Task: estimate the HSE06 result for Ga$_2$MgBr$_8$ (space group C2/m).
Answer: calculated bandgap 4.24 eV

Q: What does HSE06 give for indium vanadate (space group Cmcm)?
A: The calculated bandgap is 4.71 eV.

Task: estimate the HSE06 result for MoO$_3$·H$_2$O (space group P$\bar{1}$).
Answer: calculated bandgap 4.68 eV

Task: estimate the HSE06 result for W$_2$B$_2$O$_9$ (space group Cmm2).
Answer: calculated bandgap 3.97 eV

Q: What does HSE06 give for WSeBr$_4$ (space group Cc)?
A: The calculated bandgap is 1.87 eV.

Task: estimate the HSE06 result for RbAsSe2 (space group C2/m).
Answer: calculated bandgap 1.52 eV

Q: What does HSE06 give for ZnP$_2$S$_3$ (space group P$\bar{1}$)?
A: The calculated bandgap is 1.59 eV.

Task: estimate the HSE06 result for LiPbCl3 (space group R3c).
Answer: calculated bandgap 4.98 eV

Task: estimate the HSE06 result for 4H-lead(II) iodide.
Answer: calculated bandgap 2.94 eV
When PbI2 (P63mc) is measured, the band gap is 2.54 eV (nanostructure, 6 nm, 4 K, band-edge exciton photoluminescence peak wavelength).

Task: estimate the HSE06 result for lead tellurite (space group R3m).
Answer: calculated bandgap 4.21 eV

Task: estimate the HSE06 result for Mg2Zn2Nb2O9 (space group P-3c1).
Answer: calculated bandgap 4.46 eV

Task: estimate the HSE06 result for AlLaPbS$_4$ (space group P2$_1$).
Answer: calculated bandgap 3.44 eV

Q: What does vdW-DF-cx give for Tl2Sn2Po3 (space group R-3m)?
A: The calculated bandgap is 0.00 eV.

Q: What does HSE06 give for PdSiS (space group Pca21)?
A: The calculated bandgap is 0.90 eV.

Task: estimate the r²SCAN result for cadmium germanium phosphide (space group Pna2$_1$).
Answer: calculated bandgap 1.39 eV
Experiment gives CdGeP2 (I-42d) a band gap of 1.8 eV (0 K).

Q: What does r²SCAN+rVV10 give for NaAlC$_2$N$_4$ (space group C2/m)?
A: The calculated bandgap is 3.99 eV.